Task: estimate the DFT-r2SCAN result for AsBiGa2Sn4 (#39) (ε_biax = +1.2% in the (001) plane).
Answer: N(E) within ~0.4 eV of EF 0.123 states/eV per atom, strain energy 1.909 meV per atom and average in-plane normal stress (+ tensile, − compressive) 0.795 GPa

Q: What does DFT-r2SCAN give for O6SnSrZr2 (#146)?
A: The volume is 15.9 Å3/atom.

Q: What does SevenNet-0 (machine-learned potential) give for Cd7HgSeTe7 (#25)?
A: The E_form is -0.45 eV/atom.

Task: estimate the MACE-MPA-0 (machine-learned potential) result for N3OTaY2 (#71).
Answer: E_form -1.77 eV/atom

Q: What does DFT-r2SCAN give for AsHfPTi (#186)?
A: The N(E) within ~0.2 eV of EF is 0.298 states/eV per atom, the Voigt–Reuss–Hill shear modulus is 90.95 GPa, the isotropic Young's modulus in the Voigt–Reuss–Hill (VRH) scheme is 223.8 GPa, the single-crystal elastic constant C11 is 224.7 GPa, the single-crystal elastic constant C12 is 81.95 GPa and the single-crystal elastic constant C13 is 95.88 GPa.

Task: estimate the SevenNet-0 (machine-learned potential) result for Cd2Hg2STe3 (P3m1) (+0.5% biaxial strain in the (0001) plane).
Answer: strain energy 0.270 meV per atom and average in-plane normal stress (+ tensile, − compressive) 0.254 GPa

Task: estimate the DFT-HSE06 result for BaH6MgSr (#156).
Answer: bulk modulus 42 GPa

Q: What does DFT-HSE06 give for Pb2Sn6Se7S (Cm) (-1% biaxial strain in the (010) plane)?
A: The calculated band gap is 0.86 eV.

Q: What does DFT-r2SCAN give for Au2Br4KRb5 (#12) (remark: doubtful)?
A: The hole effective mass mh* harmonically averaged over directions is 2.612 m_0.

Q: What does DFT-PBEsol give for BiCs2I6In (#146) (+0.75% [1-100]/[0001] shear strain) (remark: doubtful: the cell's symmetry or starting geometry may have kept it from a lower structure)?
A: The calculated band gap is 0.44 eV.

Q: What does DFT-PBEsol give for CoNi4 (#166) (under uniaxial strain of +2.4% in the [0001] direction)?
A: The mean ε_trans is -0.475 %.

Q: What does DFT-r2SCAN give for Cs3Na6SbAs2O12 (I222) (+1.5% shear strain between [010] and [001])?
A: The average nearest-neighbor distance ⟨dNN⟩ is 2.062 Å, the smallest first-neighbour distance of arsenic is 1.709 Å and the distance from As to its farthest first-shell neighbor is 1.713 Å.

Q: What does CAM-B3LYP give for Mg2O4Pb (#12)?
A: The absorption edge at α = 10 μm⁻¹ is 6.133 eV, the power reflection coefficient at 589 nm is 7.887 %, the n at 589 nm is 1.781, the extinction coefficient k at 589 nm is 0.000, the n at 193 nm is 2.180 and the extinction coefficient k at 193 nm is 0.255.

Q: What does Buckingham (force field) give for rutile O2Ti?
A: The Voigt–Reuss–Hill shear modulus is 116.5 GPa, the isotropic Young's modulus in the Voigt–Reuss–Hill (VRH) scheme is 300.3 GPa, the energy per atom referenced to the Pbcn structure is -11.75 meV per atom and the ν (Hill average) is 0.289.
As measured, O2Ti (P42/mnm) has a shear modulus of 111 GPa (rutile), a Young's modulus of 283 GPa (rutile, ceramic) and a Poisson's ratio of 0.281 (rutile, single crystal, 298 K, Hill average from single-crystal constants, Brillouin scattering).

Task: estimate the v2-sregTM result for AsB4N3 (#38).
Answer: N(E) within ~0.2 eV of EF 0.019 states/eV per atom

Task: estimate the r2SCAN+D3(BJ) result for rhombohedral perovskite KNbO3 (ε_biax = -4.5% in the (11-20) plane).
Answer: volume 12.1 Å3/atom
Experiment gives unstrained KNbO3 (P4mm) a volume of 12.98 Å³/atom (diffraction).

Q: What does DFT-r2SCAN give for Au3Cu3Ga2 (#47)?
A: The crystal density is 13.01 g/cm³, the average nearest-neighbor distance ⟨dNN⟩ is 2.691 Å, the lattice constant a is 3.947 Å, the b is 3.981 Å, the cell parameter along the c axis is 7.479 Å and the average distance from the Au site to its 12 nearest neighbors is 2.764 Å.

Q: What does HSE06+D3(BJ) give for C11H17NO3 (P1)?
A: The calculated band gap is 5.65 eV.

Q: What does DFT-PBEsol give for CuPd2In2 (P-3m1)?
A: The N(E) within ~0.2 eV of EF is 0.419 states/eV per atom.

Task: estimate the DFT-PBEsol result for In4Ni3PdSr4 (#6) (ε_biax = +2% in the (010) plane).
Answer: volume 23.2 Å3/atom

Q: What does HSEsol+SOC give for Au2La3Sn4 (#12)?
A: The N(E) within ~0.2 eV of EF is 0.408 states/eV per atom.

Task: estimate the DFT (LDA) result for In3O14Si2TaZn3 (#150).
Answer: calculated Eg^dir 1.983 eV

Task: estimate the r2SCAN+D3(BJ) result for Cl2HY (#194).
Answer: volume 19.5 Å3/atom

Q: What does DFT-PBEsol give for Cl3Cr (#221)?
A: The N(E) within ~0.2 eV of EF is 1.389 states/eV per atom, the average vF is 1.658 10⁵ m/s and the degree of spin polarisation around EF is 89.18 %.

Task: estimate the rVV10 result for C22H18O2 (#2) (pressurized to 1 GPa) (remark: doubtful).
Answer: hole effective mass mh* harmonically averaged over directions 3.373 m_0

Task: estimate the DFT-PBEsol result for Co2CuPd2 (#107).
Answer: net magnetization 0.75 Bohr magnetons per atom

Task: estimate the HSE06+D3 result for montroydite (HgO) (ε_biax = -0.8% in the (010) plane).
Answer: lattice constant a 6.599 Å, b 5.767 Å, cell parameter along the c axis 3.595 Å, crystal density 10.51 g/cm³, average nearest-neighbor distance ⟨dNN⟩ 2.028 Å and smallest first-neighbour distance of mercury 2.028 Å
Experiment gives HgO (Pnma) a = 6.613, b = 5.521, c = 3.522 Å (diffraction, on the paper's own axes). Experiment gives unstrained HgO (Pnma) a density of 11.14 g/cm³ (293 K, red form).

Task: estimate the DFT-r2SCAN result for Se8TaW3 (#187) (ε_biax = -1.6% in the (0001) plane).
Answer: N(E) within ~0.4 eV of EF 0.228 states/eV per atom

Task: estimate the DFT-HSE06 result for anti-NiAs-type NNb (under uniaxial strain of +1.5% in the [11-20] direction).
Answer: N(E) within ~0.2 eV of EF 0.141 states/eV per atom

Q: What does M08-HX give for AuCl3 (#14)?
A: The calculated Eg^dir is 5.252 eV and the median energy of optical excitations is 11.24 eV.

Task: estimate the HISS result for alpha-B2Mo (under uniaxial strain of +0.5% in the [1-100] direction).
Answer: calculated band gap 0.00 eV
Measurements on unstrained B2Mo (hexagonal, P6/mmm) find a band gap of 0 eV (metallic, no gap).

Task: estimate the HSE06+D3 result for Ga2InSe2Te (#156) (under biaxial strain of +2% in the (0001) plane, other dimensions fixed).
Answer: average nearest-neighbor distance ⟨dNN⟩ 2.586 Å, smallest first-neighbour distance of selenium 2.545 Å and distance from Se to its farthest first-shell neighbor 2.640 Å